Simulation summary

Compound & Symmetry & System & Theory & Remark & Highest Γ-point phonon frequency [cm-1] & lab value \\
\hline
MgZn2Se3 & I-4m2 & - & DFT (LDA) & without LO-TO splitting & 330 & - \\
half-Heusler BiNiY & - & - & PET-OMAD-S (machine-learned potential) & without LO-TO splitting & 186 & - \\
cubic cesium auride & #221 & - & DFT-PBEsol & without LO-TO splitting & 60 & - \\
cubic zinc(II) oxide & #216 & - & DFT-PBEsol & without LO-TO splitting & 385 & ZnO (P63mc): highest zone-centre phonon = 552 cm⁻¹ (the silent B1 mode, at 10 K, by inelastic neutron scattering, on a single crystal) \\
α-tin & #227 & at p = 4 GPa & DFT-PBEsol & without LO-TO splitting & 203 & Sn (diamond cubic (alpha-Sn), Fd-3m): highest zone-centre phonon = 198 cm⁻¹ (film, 300 K, Raman spectroscopy) \\
L12 Ir$_3$Nb & - & - & PET-OMAD-S (machine-learned potential) & without LO-TO splitting & 164 & - \\
rock-salt tin(II) telluride & #225 & - & DFT-PBEsol & doubtful; without LO-TO splitting & 27 & zone-centre TO phonon = 3.2 meV (rock salt, 4 K) \\
tetragonal hafnium vanadium boride (HfVB$_2$) & #123 & - & DFT-r2SCAN & without LO-TO splitting & 725 & - \\
cubic lanthanum dihydride & - & ε$_{biax}$ = +1% in the (001) plane, all other strains zero & PET-MAD-S 1.6 (machine-learned potential) & without LO-TO splitting & 936 & - \\
half-Heusler MgAuSn & F-43m & - & PET-OMAD-S (machine-learned potential) & without LO-TO splitting & 212 & - \\
ScNi & Pm-3m & - & DFT-PBEsol & without LO-TO splitting & 200 & - \\
L21 AlCu$_2$Ti & - & - & DFT-PBEsol & without LO-TO splitting & 294 & - \\
cubic KTO & #221 & - & DFT-PBEsol & without LO-TO splitting & 533 & highest zone-centre phonon = 838 cm⁻¹ (cubic perovskite, 295 K, infrared reflectance) \\
trigonal magnesium beryllium nitride (MgBe$_2$N$_2$) & #164 & at p = 4.5 GPa & DFT-PBEsol & without LO-TO splitting & 810 & - \\
AlB2-type magnesium diboride & - & ε$_{biax}$ = -2.4% in the (11$\bar{2}$0) plane, all other strains zero & DFT-PBEsol & without LO-TO splitting & 716 & - \\
cubic Au$_2$Pb intermetallic & #227 & - & DFT-PBEsol & without LO-TO splitting & 185 & - \\
hexagonal W$_2$CSi & #187 & - & PET-MAD-S 1.6 (machine-learned potential) & without LO-TO splitting & 620 & - \\
hexagonal ScCaGeH & #187 & - & DFT (LDA) & without LO-TO splitting & 1159 & - \\
BGaAl2N4 & I-4 & - & PET-OMat-S (machine-learned potential) & without LO-TO splitting & 779 & - \\
pyrite-type copper diselenide & - & - & DFT-PBEsol & without LO-TO splitting & 247 & - \\
rhombohedral CaGa$_2$ intermetallic & #166 & - & DFT-PBEsol & without LO-TO splitting & 194 & - \\
gamma-magnesium orthogermanate & - & - & DFT-PBEsol & without LO-TO splitting & 744 & highest zone-centre phonon = 777 cm⁻¹ (powder, Raman) \\
cubic MgAg$_2$Zn intermetallic & #225 & - & PET-OMAD-S (machine-learned potential) & without LO-TO splitting & 249 & - \\
wurtzite aluminium phosphide & #186 & - & DFT-PBEsol & without LO-TO splitting & 434 & - \\
orthorhombic iron diselenide & - & - & DFT-PBEsol & without LO-TO splitting & 327 & - \\
RbLaO2 & R-3m & - & DFT-PBEsol & without LO-TO splitting & 412 & - \\
wurtzite boron nitride & - & ε$_{biax}$ = +1% in the (10$\bar{1}$0) plane & non-SCC DFTB (tight binding) & without LO-TO splitting & 942 & unstrained BN (hexagonal, P63/mmc): highest zone-centre phonon = 1370 cm⁻¹ (Lorentz oscillator parameters from literature infrared data) \\
tetragonal gallium aluminum phosphide (Ga$_3$AlP$_4$) & #115 & - & PET-OMAD-S (machine-learned potential) & without LO-TO splitting & 445 & - \\
AlB2-type yttrium diboride & - & under uniaxial strain of +1% in the [11$\bar{2}$0] direction & MACE-MPA-0 (machine-learned potential) & without LO-TO splitting & 598 & - \\
trigonal PtCuAl$_3$ intermetallic & #156 & - & DFT-r2SCAN & without LO-TO splitting & 377 & - \\
NbTaC2 & P4/nmm & - & DFT-r2SCAN & without LO-TO splitting & 626 & - \\
L10 AuCu & P4/mmm & - & PET-OMAD-S (machine-learned potential) & without LO-TO splitting & 198 & - \\